Relaxed structures from a DFT study of Ge (Fd-3m) with V on 1.56% of the Ge sites (6.8×10²⁰ cm⁻³); periodic array of neutral dopants, at the undoped r2SCAN lattice

They can include metastable forms, forms that only their symmetry keeps from distorting, and reference structures, such as a clean host or a free molecule. Many lattices were held, and may come from another functional.

A doped cell (63 Ge and 1 V atoms, net moment 2.1 μB), relaxed in r2SCAN on the undoped crystal's lattice:
64
Lattice="11.353 0 0 0 11.353 0 0 0 11.353" pbc="T T T"
Ge 0.716 0.692 0.715
Ge 6.383 0.733 0.709
Ge 3.546 3.547 0.705
Ge 9.204 3.551 0.71
Ge 0.708 6.387 0.704
Ge 6.39 6.39 0.705
Ge 3.553 9.229 0.705
Ge 9.243 9.224 0.715
Ge 4.962 2.13 2.134
Ge 10.642 2.13 2.119
Ge 2.127 4.966 2.125
Ge 7.81 4.975 2.133
Ge 4.968 7.807 2.128
Ge 10.643 7.802 2.135
Ge 2.14 10.647 2.135
Ge 7.806 10.649 2.12
Ge 3.551 0.712 3.546
Ge 9.225 0.712 3.548
Ge 0.707 3.546 3.543
Ge 6.391 3.548 3.548
Ge 3.545 6.387 3.546
Ge 9.225 6.389 3.544
Ge 0.708 9.231 3.549
Ge 6.39 9.23 3.543
Ge 2.139 2.131 4.957
Ge 7.807 2.131 4.974
Ge 4.969 4.968 4.966
Ge 10.644 4.978 4.956
Ge 2.129 7.811 4.967
Ge 7.808 7.8 4.957
Ge 4.963 10.649 4.96
Ge 10.643 10.646 4.975
Ge 0.716 0.733 6.376
Ge 6.383 0.693 6.382
Ge 3.549 3.549 6.389
Ge 9.245 3.557 6.378
Ge 0.708 6.391 6.388
Ge 6.39 6.386 6.386
Ge 3.547 9.231 6.388
Ge 9.205 9.22 6.382
Ge 4.975 2.133 7.804
Ge 10.652 2.142 7.796
Ge 2.137 4.978 7.808
Ge 7.808 4.962 7.803
Ge 4.961 7.8 7.805
Ge 10.645 7.815 7.806
Ge 2.122 10.648 7.802
Ge 7.801 10.64 7.802
Ge 3.548 0.713 9.221
V 9.239 0.707 9.217
Ge 0.716 3.554 9.205
Ge 6.385 3.554 9.241
Ge 3.551 6.389 9.223
Ge 9.226 6.387 9.222
Ge 0.716 9.224 9.241
Ge 6.383 9.219 9.205
Ge 2.122 2.129 10.642
Ge 7.807 2.13 10.638
Ge 4.963 4.976 10.641
Ge 10.645 4.961 10.643
Ge 2.138 7.802 10.638
Ge 7.81 7.815 10.642
Ge 4.976 10.648 10.64
Ge 10.652 10.64 10.651
